Calculated properties

compound  symmetry  measured  method  volume per atom [Å3/atom]
monoclinic BaInF5  P2_1/c, monoclinic  -  DFT (r2SCAN)  16.2
monoclinic Rb2CeThS4  P2/m, monoclinic  -  r2SCAN+rVV10  28.9
triclinic Rb4Tl2S5  P-1, triclinic  -  r2SCAN+rVV10  31.8
trigonal MnSnVF6  P-31c, trigonal  -  r2SCAN+U  14.9
tetragonal CoPd9Au2  P4/mmm, tetragonal  -  DFT (r2SCAN)  15.1
cubic MgZrPtGa  F-43m, cubic  -  DFT (r2SCAN)  17.6
tetragonal ScPdZn  I4mm, tetragonal  -  DFT (r2SCAN)  16.6
tetragonal ZrNiIrZn  I-4m2, tetragonal  -  DFT (r2SCAN)  14.9
orthorhombic Pd2Au5Al  Pbam, orthorhombic  -  DFT (r2SCAN)  16.5
tetragonal GdVO4  P4/nbm, tetragonal  GdVO4 (I41/amd): volume 13.86 Å³/atom (293 K, diffraction)  DFT (r2SCAN)  12.1
BaCu2Zn2As3  Cmcm  -  DFT (r2SCAN)  19.8
triclinic C11H14N4O9Zn  P-1, triclinic  -  r2SCAN+rVV10  9.5